Task: estimate the r2SCAN+D4 result for SiTeS (space group P2_1/c).
Answer: volume 30.0 Å³ per atom

Q: What does r2SCAN+rVV10 give for RbAl7O2N6 (space group Cmc2_1)?
A: The volume is 11.4 Å³ per atom.

Task: estimate the DFT-r2SCAN result for Cr5Te6 (space group R-3).
Answer: volume 24.7 Å³ per atom

Task: estimate the DFT-r2SCAN result for K4Mg3BeTe4Cl4 (space group P1).
Answer: volume 30.8 Å³ per atom

Task: estimate the DFT-r2SCAN result for CoNi2Sn2S2 (space group C2/m).
Answer: volume 16.1 Å³ per atom

Q: What does DFT-r2SCAN give for BaMg3Ga2Ge2O10Cl2 (space group C2)?
A: The volume is 13.7 Å³ per atom.

Q: What does DFT-PBEsol give for Ti5N4 (space group I4/m)?
A: The volume is 10.3 Å³ per atom.

Q: What does DFT-r2SCAN give for Mn2FeGa2Al (space group P4/nmm)?
A: The volume is 13.7 Å³ per atom.

Q: What does HSE06+D3 give for Cs2KTlW2S8 (space group Pmc21)?
A: The volume is 29.1 Å³ per atom.

Task: estimate the DFT-r2SCAN result for B3As2P (space group Imm2).
Answer: volume 13.0 Å³ per atom

Task: estimate the r2SCAN+rVV10 result for Sr3Sn4As5 (space group P-3m1).
Answer: volume 27.9 Å³ per atom

Task: estimate the HSEsol result for Pb15GdPS15 (space group I4mm).
Answer: volume 25.7 Å³ per atom

Q: What does r2SCAN+rVV10 give for InAl3Sb4 (space group Pmm2)?
A: The volume is 30.4 Å³ per atom.

Q: What does DFT-r2SCAN give for ZnCO3 (space group P3_121)?
A: The volume is 11.3 Å³ per atom.
When ZnCO3 (R-3c) is measured, the volume is 9.39 Å³/atom (diffraction).

Q: What does DFT-r2SCAN give for half-Heusler HfIrAs?
A: The volume is 18.9 Å³ per atom.

Q: What does r2SCAN+rVV10 give for Na3ErI6 (space group C2)?
A: The volume is 37.1 Å³ per atom.

Task: estimate the DFT-r2SCAN result for Zr2Si2SbTe (space group P21/m).
Answer: volume 20.8 Å³ per atom

Task: estimate the r2SCAN+rVV10 result for Rb2Co3Ni6In6Sn5 (space group R3m).
Answer: volume 22.3 Å³ per atom

Q: What does DFT-r2SCAN give for ErMn2Si2 (space group I4/mmm)?
A: The volume is 15.5 Å³ per atom.

Q: What does r2SCAN+rVV10 give for Y6RhTe5 (space group C2/m)?
A: The volume is 28.9 Å³ per atom.

Q: What does r2SCAN+rVV10 give for NaScZr2S6 (space group P-31m)?
A: The volume is 23.8 Å³ per atom.

Q: What does DFT-r2SCAN give for CrRe3N2 (space group Amm2)?
A: The volume is 11.4 Å³ per atom.

Task: estimate the DFT-r2SCAN result for U3Zr2C5 (space group C2/m) (non-spin-polarized).
Answer: volume 14.3 Å³ per atom

Task: estimate the DFT-r2SCAN result for In2Ti4N5 (space group R-3m).
Answer: volume 12.2 Å³ per atom